Simulation summary

Formula  Space group  Theory  Average volume per atom [Å^3/atom]  lab value
Pb3WN4  I-43m  DFT-HSE06  17  -
MnSb2O4  Pbcn  r²SCAN+U  16  -
SrTh3N4  R-3m  DFT-r2SCAN  18  -
K2C2O4·H2O  C2/c  r²SCAN+rVV10  12  -
Pr2Ni2I  P63/mmc  DFT-r2SCAN  25  -
NaLaTa2O7  Imma  DFT-r2SCAN  13  -
Mg4As2O  R-3  r²SCAN+rVV10  20  -
Co20TaSe42  P-3  r²SCAN+rVV10  18  -
Ac4TeSeS4  Pmma  r²SCAN+rVV10  32  -
RbCa2Mo2O8(OH)·H2O  Cm  DFT-HSE06  15  -
NiRe2O6  P42/mnm  DFT-r2SCAN  10  -
Al2TeSe2  I41md  r²SCAN+rVV10  28  -
In7Te10  R32  r²SCAN+rVV10  36  volume 35.52 Å³/atom (diffraction)
Ag2HgSiSe4  Pmn21  r²SCAN+rVV10  25  -
TlInS2  I-42d  r²SCAN+rVV10  27  TlInS2 (P63/mmc): volume 23.43 Å³/atom (diffraction)
Li2BeGeSe4  I-4  r²SCAN+rVV10  21  -